Ca2PtGaO6 (space group R-3) (at 4 GPa) was studied in GGA-PBEsol (remark: without LO-TO splitting), where its ω_max(Γ) equals 747 cm^-1.
Within r²SCAN, CeFeGe3 (space group I4mm) (+2% uniaxial strain along [001], other dimensions held) (remark: doubtful: the average over energy may be far from the value at the Fermi level itself, and can even change the other way) is found to have a density of states within about 0.2 eV of the Fermi energy of 0.895 states/eV per atom.
Cd2Fe3Si (space group R-3m) (+2.4% biaxial strain in the (0001) plane, other dimensions held) was studied in PBEsol+DMFT, where its maximum PM-phase persistent d-shell moment equals 2.032 μB and its instantaneous d-shell moment (maximum over sites) equals 2.409 μB.
yttrium antimonide (YSb) (space group P6_3/mmc) was studied in GGA-PBEsol (remark: doubtful), where its density of states within about 0.2 eV of the Fermi energy equals 0.288 states/eV per atom and its avg. Fermi velocity vF equals 4.682 10⁵ m/s.
Within GGA-PBEsol, ordered Cs0.5K0.5HS (space group Pm) (+2% biaxial strain in the (100) plane) is found to have a lowest optical phonon frequency at Γ (imaginary shown as negative) of 39.20 cm^-1, a mean high-frequency relative permittivity of 2.962 and an isotropically averaged refractive index n(λ → ∞) of 1.721.
SrLi2Te2 (space group I4/mmm) was studied in HSE, where its calculated energy band gap equals 2.43 eV.
BeCd3TeS3 (space group R3m) was studied in PBEsol+D3, where its formation energy per atom equals -0.63 eV atom⁻¹.
Within GGA-PBEsol, PtCuNi2 (space group P4/mmm) is found to have a density of states within about 0.4 eV of the Fermi energy of 1.400 states/eV per atom, a spin polarization near the Fermi level of -27.97 %, a highest phonon frequency at q = 0 for the cell used in the calculation of 281.9 cm^-1, a maximum local spin moment of 0.481 μB and a mixing enthalpy with respect to Pm-3m PtNi3 and Pm-3m PtCu3 of 33.34 meV atom⁻¹.
Within r²SCAN, Mo5PtAl2 (space group P-4m2) is found to have an ab-plane electron-phonon resistivity at room temperature of 65.36 uOhm cm, a phonon contribution to the c-axis resistivity at room temperature of 82.93 uOhm cm, a λ of 0.962 and a mean free path le of conduction electrons at room temperature of 2.405 nm.
Within r²SCAN, Y3Hg2Ga (space group P4/mmm) (on the lattice of Y3Au2Ga) is found to have a mean nearest-neighbour distance of 3.087 Å and an average nearest-neighbor distance at the 8-coordinate Hg site of 3.131 Å.
Within HSE06+D3, ordered Si0.5Ge0.5Cl2 (space group Pmn2_1) (+3% biaxial strain in the (100) plane, other dimensions held) is found to have a calculated energy band gap of 2.93 eV.
Ba2AgAs (space group Fm-3m) was studied in HLE16, where its hole effective mass mh* harmonically averaged over directions equals 0.362 m0.
Within GGA-PBEsol, BaTiN2 (space group P4/nmm) is found to have a density of 5.665 g/cm3, a mean nearest-neighbour distance of 2.127 Å, an a-axis lattice constant of 3.962 Å, a c of 7.964 Å and an average first-shell bond length around the Ba site of 2.808 Å.
AlBP2 (space group Pmn21) (+2.4% uniaxial strain along [001]) was studied in r²SCAN, where its strain-induced change in total energy equals 6.093 meV atom⁻¹ and its σ (uniaxial, tension positive) equals 5.193 GPa.
YAlO2S (space group P4mm) was studied in r²SCAN (remark: doubtful), where its hole effective mass mh* harmonically averaged over directions equals 0.819 m0.
Within GGA-PBEsol, rhombohedral perovskite lanthanum gallate (+2.4% uniaxial strain along [1-100]) is found to have a strain-induced change in total energy of 4.576 meV atom⁻¹ and a σ (uniaxial, tension positive) of 5.236 GPa.
Sc2Co3Ga (space group R-3m) (+1% uniaxial strain along [1-100], other dimensions held) was studied in DFT-LDA, where its density of states within about 0.2 eV of the Fermi energy equals 1.123 states/eV per atom, its strain-induced change in total energy equals 1.080 meV atom⁻¹ and its σ (uniaxial, tension positive) equals 2.675 GPa.
Within GGA-PBEsol, CsRb2InCl4 (space group P2/m) is found to have a calculated energy band gap of 3.30 eV.
In the lab, AgI (P6mm) shows a volume of 34.45 Å³/atom (diffraction). AgI (space group Fm-3m) was studied in GGA-PBEsol, where its V/N equals 26.8 Å^3/atom.
Within GGA-PBEsol, Al7P2As3Sb2 (space group R3m) is found to have a formation energy per atom of -0.34 eV atom⁻¹.
HfZrGa (space group P63/mmc) was studied in HSE, where its calculated energy band gap equals 0.00 eV.
MnCrB2 (space group Amm2) (on the lattice of WCrB2) was studied in HSE (remark: doubtful: the cells may be in different spin or electronic states, so their differences needn't come from the stated change), where its net magnetization equals 0.76 Bohr magnetons per atom.
In the lab, unstrained ScSbNi2O6 (R3) shows a highest zone-centre phonon of 723 cm⁻¹ (polycrystal, unpolarised Raman). Within GGA-PBEsol, ScSbNi2O6 (space group R3) (-1% biaxial strain in the (11-20) plane) (remark: not the ground state; without LO-TO splitting) is found to have an ω_max(Γ) of 673 cm^-1.
Within MACE-MPA-0 (machine-learned potential), TaNb5AsSb5 (space group Imm2) is found to have a lowest optical phonon frequency at Γ (imaginary shown as negative) of 45.79 cm^-1.
CaZnO2 (space group Cmcm) was studied in r²SCAN, where its calculated energy band gap equals 2.81 eV.
Within GGA-PBEsol, Ga2Sc2AlN5 (space group R3m) is found to have a formation energy per atom of -1.12 eV atom⁻¹.
La2AgMg (space group Amm2) was studied in vdW-DF (remark: doubtful: it relaxed to a cell whose proportions differ from the given one's by over 8%), where its density of states within about 0.2 eV of the Fermi energy equals 1.310 states/eV per atom, its avg. Fermi velocity vF equals 2.131 10⁵ m/s, its Voigt–Reuss–Hill shear modulus equals 11.88 GPa, its E_VRH equals 31.95 GPa, its isotropic Poisson ratio (VRH) equals 0.345 and its longitudinal wave velocity of the polycrystalline aggregate equals 3.031 km s⁻¹.
Within optPBE-vdW, GaAl2As3 (space group I-4m2) (-2% uniaxial strain along [001]) is found to have a strain-induced change in total energy of 2.135 meV atom⁻¹ and a σ (uniaxial, tension positive) of -1.381 GPa.
ordered Na0.5Li1.5O (space group Pn-3m) was studied in DFT-LDA, where its CBM effective mass equals 0.57 m0.
ordered Sn0.5Ge0.5Se0.5Te0.5 (space group R3m) (-3% biaxial strain in the (0001) plane) was studied in GGA-PBEsol, where its V/N equals 25.7 Å^3/atom.
stannite-type Cu2CdSnTe4 (-0.8% uniaxial strain along [001]) was studied in r²SCAN, where its lowest optical phonon frequency at Γ (imaginary shown as negative) equals 43.75 cm^-1.
laitakarite (Bi4Se2S) (at 3 GPa) was studied in HSE06+D3(BJ), where its calculated energy band gap equals 0.00 eV.